Calculated properties

TbMnSi (No. 62) | r2SCAN meta-GGA (remark: 4f moments left out) | largest atomic moment: 3.65 μB | magnetisation: 0.00 T | size of the spin polarisation at Fermi level: 0.00 % | lead of parallel spins over the best other order: -143 meV per magnetic atom [experimental value: ordered moment = 8.63 μB (for Tb, 2 K, powder neutron diffraction)]
MnSn4 (I4/mmm) | r2SCAN meta-GGA | largest atomic moment: 3.80 μB | magnetisation: 0.33 T | size of the spin polarisation at Fermi level: 9 % | lead of parallel spins over the best other order: 32 meV per magnetic atom
FeSbO4 (No. 109) | r²SCAN+U | largest atomic moment: 4.00 μB | magnetisation: 0.00 T | lead of parallel spins over the best other order: -102 meV per magnetic atom
Ce6MgS12 (No. 148) | r²SCAN+rVV10 (remark: the magnetic order is undecided) | largest atomic moment: 0.56 μB | magnetisation: 0.00 T | size of the spin polarisation at Fermi level: 0.00 % | lead of parallel spins over the best other order: -4 meV per magnetic atom
FeGa (P4/mmm) | r2SCAN meta-GGA | largest atomic moment: 2.60 μB | magnetisation: 0.00 T | size of the spin polarisation at Fermi level: 0.00 % | lead of parallel spins over the best other order: -158 meV per magnetic atom
Fe2Co3Si (No. 164) | r2SCAN meta-GGA | largest atomic moment: 3.11 μB | magnetisation: 1.89 T | size of the spin polarisation at Fermi level: 34 % | lead of parallel spins over the best other order: 108 meV per magnetic atom
La3PtSi2 (No. 62) | r2SCAN meta-GGA (remark: the magnetic order is undecided) | largest atomic moment: 0.10 μB | magnetisation: 0.06 T | size of the spin polarisation at Fermi level: 47 %
Sr4RhO6 (R-3c) | r2SCAN meta-GGA (remark: the magnetic order is undecided) | largest atomic moment: 0.52 μB | magnetisation: 0.07 T | lead of parallel spins over the best other order: 0.0 meV per magnetic atom [experimental value: ordered moment = 0.66 μB (for Rh, at 3 K, by neutron diffraction, on a polycrystal)]
Ti4Al (No. 74) | r2SCAN meta-GGA | largest atomic moment: 0.97 μB | magnetisation: 0.00 T | size of the spin polarisation at Fermi level: 0.00 %
Ta4FeGa (No. 124) | r2SCAN meta-GGA | largest atomic moment: 1.67 μB | magnetisation: 0.00 T | size of the spin polarisation at Fermi level: 0.00 % | lead of parallel spins over the best other order: -31 meV per magnetic atom
Mn3CoSi (P213) | r2SCAN meta-GGA (remark: the magnetic order is undecided) | largest atomic moment: 3.56 μB | magnetisation: 0.64 T | size of the spin polarisation at Fermi level: 27 % | lead of parallel spins over the best other order: -60 meV per magnetic atom
CaCoRuO5 (No. 2) | r2SCAN meta-GGA | largest atomic moment: 2.56 μB | magnetisation: 0.12 T
Mn3Si (No. 223) | r2SCAN meta-GGA (remark: the magnetic order is undecided) | largest atomic moment: 2.92 μB | magnetisation: 0.00 T | size of the spin polarisation at Fermi level: 0.00 % | lead of parallel spins over the best other order: -180 meV per magnetic atom [experimental value: Mn3Si (D0_3, Fm-3m): ordered moment = 0.19 μB (for Mn, 4.2 K, B/D sites)]
sigma-Ni2P2O7 | r²SCAN+U | largest atomic moment: 1.74 μB | magnetisation: 0.00 T | lead of parallel spins over the best other order: -3 meV per magnetic atom
Ba3SrY8Cu4O20 (Pm) | r²SCAN+U | largest atomic moment: 0.66 μB | magnetisation: 0.00 T | lead of parallel spins over the best other order: -5 meV per magnetic atom
Sr2MnGaO5 (Ima2) | r2SCAN meta-GGA | largest atomic moment: 3.14 μB | magnetisation: 0.00 T | lead of parallel spins over the best other order: -54 meV per magnetic atom [experimental value: ordered moment = 3.16 μB (for Mn, neutron powder diffraction)]
Ruddlesden-Popper Sr2IrO4 | r2SCAN meta-GGA (remark: the magnetic order is undecided) | largest atomic moment: 0.47 μB | magnetisation: 0.12 T | size of the spin polarisation at Fermi level: 81 % | lead of parallel spins over the best other order: 0.0 meV per magnetic atom [experimental value: ordered moment = 0.208 μB (tetragonal layered perovskite, single crystal, for Ir, 4 K, single-crystal neutron diffraction), saturation moment per atom = 0.0071 μB (polycrystal, 5 K, weak ferromagnet, value at 70 kOe, magnetometry)]
ZrWO4 (No. 141) | r²SCAN+U | largest atomic moment: 1.13 μB | magnetisation: 0.37 T | lead of parallel spins over the best other order: 2 meV per magnetic atom
Mn2FeGa (No. 44) | r2SCAN meta-GGA | largest atomic moment: 3.33 μB | magnetisation: 0.00 T | size of the spin polarisation at Fermi level: 0.00 % [experimental value: Mn2FeGa (tetragonal Heusler (D0_22-type), I4/mmm): saturation moment per atom = 0.1775 μB (5 K, magnetometry)]
ScMoO4 (No. 60) | r²SCAN+U | largest atomic moment: 0.55 μB | magnetisation: 0.00 T | lead of parallel spins over the best other order: -1 meV per magnetic atom
Ba(O2)2 (No. 15) | r2SCAN meta-GGA (remark: the magnetic order is undecided) | largest atomic moment: 0.42 μB | magnetisation: 0.32 T | size of the spin polarisation at Fermi level: 100 % | lead of parallel spins over the best other order: 3 meV per magnetic atom
calcium ferrite (CaFe2O4) | r2SCAN meta-GGA | largest atomic moment: 3.84 μB | magnetisation: 0.00 T | lead of parallel spins over the best other order: -151 meV per magnetic atom [experimental value: ordered moment = 4 μB (for Fe, 4.2 K)]
Mg2Nb2VO8 (No. 15) | r²SCAN+U | largest atomic moment: 2.16 μB | magnetisation: 0.00 T | lead of parallel spins over the best other order: -44 meV per magnetic atom
Ti3InH (No. 221) | r2SCAN meta-GGA | largest atomic moment: 0.45 μB | magnetisation: 0.00 T | size of the spin polarisation at Fermi level: 0.00 % | lead of parallel spins over the best other order: -6 meV per magnetic atom